formula & space group & functional & result & experiment \\
\hline
L21 InMnNi$_2$ & - & r2SCAN & maximum magnetic moment on an individual atom 3.85 Bohr magnetons; volume magnetization μ$_{0M}$ 1.03 T; Fermi-level spin polarization magnitude 58 %; E(lowest non-FM order) − E(FM) 31 meV per magnetic atom & ordered moment = 3.7 μB (for Mn, 15 K, XMCD), saturation moment per atom = 1.1 μB (powder, ground-state spontaneous magnetisation) \\
PtMgEu & Pnma, #62 & r2SCAN & K$_0$ 67 GPa & - \\